Task: estimate the PET-OMat-S (machine-learned potential) result for rhombohedral Sn4Fe3Ru (#146).
Answer: shear modulus (Hill average) 39.18 GPa, Young's modulus (Hill average) 101.4 GPa, elastic constant C11 144.6 GPa, elastic constant C12 80.42 GPa, elastic constant C13 33.13 GPa and elastic constant C33 156.7 GPa

Task: estimate the PBEsol result for monoclinic CuPt2Co (#10).
Answer: mean distance from the Pt site to its 12 nearest neighbours 2.658 Å

Task: estimate the PET-OMat-S (machine-learned potential) result for MgCdZn2O4 (Pm) (+2% biaxial strain in the (100) plane).
Answer: volume 13 Å³/atom

Task: estimate the PBE0@PBE result for tetragonal Hf2ZrBa3O9 (#123).
Answer: calculated band gap 6.0 eV

Q: What does PBE+D3(BJ) give for orthorhombic AlCl3 (#63) (remark: doubtful: it includes the strain energy of another functional's geometry)?
A: The formation energy is -1.5 eV/atom.
In experiments on AlCl3 (C2/m), the formation enthalpy is -166.2 kcal/mol (298 K).

Q: What does MACE-MPA-0 (machine-learned potential) give for monoclinic SnGeSi2O8 (#6) (-2% isotropic strain within the (001) plane)?
A: The volume is 9 Å³/atom.

Task: estimate the r2SCAN result for phenacite-type Ge3N4 (+0.75% isotropic strain within the (0001) plane) (remark: doubtful: it includes the strain energy of another functional's geometry).
Answer: energy relative to the unstrained cell -0.943 meV/atom

Q: What does PBE give for tetragonal Sn7Ir5 (#107) (under uniaxial strain of -1.5% in the [001] direction)?
A: The lattice constant a is 8.701 Å, the lattice constant c is 6.458 Å, the density is 12.17 g/cm³, the mean distance to the nearest neighbour is 2.670 Å, the shortest distance from Sn to its first shell of neighbours is 2.604 Å and the longest distance from Sn to its first shell of neighbours is 3.229 Å.

Task: estimate the PBE result for trigonal Ge3C (#156) (+1.6% isotropic strain within the (0001) plane).
Answer: strain normal to the (0001) plane -0.530 %

Task: estimate the LAK result for orthorhombic Al12NbTaTi2 (#47) (under uniaxial strain of +2% in the [100] direction).
Answer: density of states within about 0.4 eV of the Fermi level 0.285 states/eV per atom

Task: estimate the LDA result for orthorhombic TiSrO3 (#74) (-2.4% isotropic strain within the (001) plane).
Answer: volume 11 Å³/atom
Measurements on unstrained TiSrO3 (Pm-3m) find a volume of 11.91 Å³/atom (diffraction).

Task: estimate the PBE result for trigonal Ge5Si3 (#156) (external pressure of 4 GPa).
Answer: lattice constant a 3.919 Å, lattice constant c 12.88 Å, density 4.336 g/cm³, mean distance to the nearest neighbour 2.392 Å, shortest distance from Si to its first shell of neighbours 2.358 Å and longest distance from Si to its first shell of neighbours 2.399 Å